| Compound | Space group | System | Theory | Remark | Result | lab value |
|---|---|---|---|---|---|---|
| UCuAs2 | P4/nmm | - | DFT-HSE06 | - | total magnetic moment per atom 0.55 μ_B/atom | saturation moment per atom 0.3175 μB (single crystal, magnetisation) |
| La3Se4 | I-43d | Zr substituting for La, 1 in 12 | N12 | - | energy of substitution 2.31 eV | - |
| pentaniobium trisilicide (Nb5Si3) | Fmmm | - | AM05 | - | mean density of states in a window of roughly ±0.4 eV centred on EF 0.424 states/eV per atom | - |
| AuPtCa4 | P4/mmm | - | DFT-PBEsol | - | bulk modulus B 42 GPa | - |
| Y3C(0 1 0) | Immm | 9.9 Å thin film | HSE12s | doubtful: it includes the strain energy of another functional's geometry | E_surf 0.82 J/m^2 | - |
| RhFeS4 | P2_1/c | - | r2SCAN+SOC | - | mean density of states in a window of roughly ±0.4 eV centred on EF 0.634 states/eV per atom | - |
| Pt3Mg4(0001) | R-3m | 14.1 Å thin film | r2SCAN+SOC | - | work function 3.33 eV | - |
| plutonium sesquioxide (Pu2O3) | P-3m1 | V_O[0] defect (4-fold site), 30-atom host supercell | DFT-PBEsol | - | average outward relaxation of the first-neighbor shell around the defect 0.084 Å; greatest distance moved by any host atom 0.184 Å | - |